DFT results

With HSE06, we obtain for Sr2NiWO6 (P2_1/c, No. 14) a calculated minimum direct band gap of 4.38 eV. When Sr2NiWO6 (I4/m) is measured, the band gap is 3.17 eV (powder, diffuse reflectance). With r2SCAN, we obtain for SrAg2Se2 (P-3m1, No. 164) a compression modulus of 53 GPa. Calculations on VNi9Sn2 (P4/mmm) with r2SCAN yield a shear modulus of elasticity of 92 GPa and a modulus of elasticity in tension of 239 GPa. With r2SCAN, we obtain for La2Co2O3S2 (I4/mmm, No. 139) a volumetric mass density of 5.87 g/cm³, an energy relative to the most stable decomposition products of 59 meV atom⁻¹ and a cohesive energy of 5.77 eV/atom. Calculations on Rh2BeGe (Fm-3m, No. 225) with r2SCAN+rVV10 yield a volumetric mass density of 9.85 g/cm³, an energy relative to the most stable decomposition products of 45 meV atom⁻¹, a cohesive energy of 5.49 eV/atom and an electronic DOS g(EF) of 0.27 per eV per atom. Calculations on Be2GeSiN4 (Pc, No. 7) with HSE06 yield a calculated bandgap energy of 6.07 eV. Calculations on R-Nb2O5 (C2/m, No. 12) with HSE06 yield a magnetization M of 0.00 Bohr magnetons per atom. With r2SCAN+U, we obtain for Sr3Fe2O5 (Immm, No. 71) a formation energy from the elements of -2.46 eV/atom.